{"compound": "GeSb2S4", "space_group": "R-3m", "system": "biaxially strained by -1% in the (0001) plane", "method": "rVV10", "energy relative to the unstrained structure [meV/atom]": 1.607, "half-trace of the in-plane stress tensor (compression negative) [GPa]": -1.091}
{"compound": "InAl4Sb5", "space_group": "Imm2", "method": "AK13", "hole effective mass (harmonic mean over directions) [m₀]": 0.265}
{"compound": "NaAgAl2S4", "space_group": "I-4", "method": "PBEsol", "lowest zone-center optical phonon frequency (negative if imaginary) [cm⁻¹]": 56.13, "ε_∞ (isotropic average)": 5.051, "direction-averaged n(0)": 2.248, "n_e − n_o": -0.072}
{"compound": "ZrTi2S5Se", "space_group": "P3m1", "method": "vdW-DF3-opt2", "atomic volume [A^3/atom]": 20.4}
{"compound": "Fe3GaSi2", "space_group": "P6/mmm", "method": "LDA", "DOS within ~0.4 eV of E_F [states/eV per atom]": 0.584, "largest local magnetic moment (spin contribution) [Bohr magnetons]": 1.450}
{"compound": "Mg2HfO4", "space_group": "Imma", "method": "MACE-MPA-0 (machine-learned potential)", "E_form [eV atom⁻¹]": -3.17}
{"compound": "Mg6SeS5", "space_group": "P-62m", "method": "PET-OMAD-S (machine-learned potential)", "K_0 [GPa]": 73}
{"compound": "LiMgN", "space_group": "Pnma", "method": "rSCAN", "computed band gap [eV]": 2.93, "measured": "LiMgN (alloy, Fm-3m): band gap 3.2 eV (photoacoustic spectroscopy)"}